Calculated properties

crystal; space group; case; measured; theory; result
As2TlO4F; C2/m; -; -; GGA-PBEsol; average electron effective mass 0.71 mₑ
Au2HgPbTe4; I-42m; -; -; MACE-MPA-0 (machine-learned potential); E_f -0.12 eV atom⁻¹
Ti3Co6Ni2Pt; C2/m; -; -; GGA-PBEsol; cell volume per atom 11.6 Å^3/atom
CaYRh2; Cmmm; -; -; GGA-PBEsol; cell volume per atom 19.3 Å^3/atom
gamma-gallium monoselenide; R3m; +2% axial strain in the [1-100] direction; unstrained GaSe (R3m): band gap = 2.0 eV; SOGGA; computed minimum vertical band gap 0.722 eV
alpha-cristobalite silicon(IV) oxide; P4_12_12; biaxially strained by -1% in the (110) plane; unstrained SiO2 (P41212): volume = 14.36 Å³/atom (301 K, diffraction); BEEF-vdW; cell volume per atom 14.2 Å^3/atom
HfSe2BrCl; P1; -; -; rVV10; E_f -1.28 eV atom⁻¹
CGe5Si2; Pmm2; -; -; HSE06; DOS within ~0.2 eV of E_F 0.023 states/eV per atom
MgHfZn6; P4/mmm; -; -; MS-B86bl; DOS within ~0.2 eV of E_F 0.496 states/eV per atom
HfPtO4; I4_1md; -; -; GGA-PBEsol; "second-order elastic constant C13 201.2 GPa; second-order elastic constant C33 387.9 GPa; second-order elastic constant C44 86.73 GPa; Poisson's ratio (Voigt–Reuss–Hill average) 0.346; isotropic aggregate V_P 5.750 km/s; v_t (polycrystal) 2.788 km/s"
CaZn2P2; P-3m1; -; -; GGA-PBEsol; orientationally averaged effective hole mass (harmonic average) 0.217 mₑ
AlB2-type ZrB2; P6/mmm; +1% biaxial strain in the (10-10) plane; -; MACE-MPA-0 (machine-learned potential); lowest optical phonon frequency at Γ (imaginary shown as negative) 393.5 1/cm
NaInSe2; P-3m1; -; -; LDA (VWN); computed minimum vertical band gap 0.952 eV
MgBiSbF12; P1; biaxially strained by +1.5% in the (001) plane; -; HSE06+D3(BJ); lowest optical phonon frequency at Γ (imaginary shown as negative) 66.86 1/cm
Pb3Ge4; R-3m; -; -; GGA-PBEsol; cell volume per atom 30.4 Å^3/atom
WSe3 (tungsten triselenide); Im-3; -; -; HSE06; computed electronic band gap 0.00 eV